DFT results

rev-vdW-DF2 gives AlInYLa in F-43m an elastic constant C44 of 47.20 GPa and a Poisson's ratio (Hill average) of 0.300.
DFT-r2SCAN predicts that WGe in P213 (-4.5% uniaxial strain along [111], other dimensions held) (remark: without LO-TO splitting) has a top optical phonon of 330 cm-1.
HSE03 predicts that tau-manganese aluminum (biaxial ε_∥ = -0.8%, (110) plane) (remark: doubtful; without LO-TO splitting) has a top optical phonon of 274 cm-1.
Stillinger-Weber (force field) predicts that beta-mercuric sulfide in F-43m (ε_[001] = +1%, uniaxial) (remark: without LO-TO splitting) has a top optical phonon of 349 cm-1. Measurements on HgS (F-43m) find a highest zone-centre phonon of 177 cm⁻¹ (film, optical spectra).
TASK gives ordered Ge0.1Si0.9 in I-4 a hole mass (harmonic mean over directions) of 0.199 m_e.
DFT-r2SCAN predicts that HfSi4C3Ge2 in Cm has a computed band gap of 0.00 eV.
DFT-r2SCAN gives CoNi2CuAl4 in Pmmm a density of states within about 0.2 eV of the Fermi level of 0.465 states/eV per atom.
DFT (LDA) predicts that ordered KMg0.5Zn0.5F3 in Fm-3m has an energy of formation of -3.15 eV/atom.
DFT-r2SCAN predicts that ordered Cs0.5K0.5AgO2 in C2 ((001)-plane biaxial strain: -3%, cell clamped out of plane) has a lowest optical phonon at the zone centre (negative if imaginary) of 56.52 cm⁻¹, a mean electronic relative permittivity of 3.847 and a long-wavelength refractive index (mean over directions) of 1.961.
HISS predicts that Rb5AuI4 in I4/mmm (+1.5% biaxial strain in the (001) plane, other dimensions held) has a computed band gap of 3.56 eV.
PET-OMat-S (machine-learned potential) gives YLa3Sb2Se2 in Pm a bulk modulus of 61 GPa.
r2SCAN+D3(BJ) gives ordered LaPtI0.25Br0.75 in Cm a density of 7.786 g/cm³, a mean distance to the nearest neighbour of 2.932 Å, a lattice constant a of 23.49 Å, a lattice constant b of 4.341 Å, a lattice constant c of 7.509 Å and a β of the conventional cell of 108.5 °.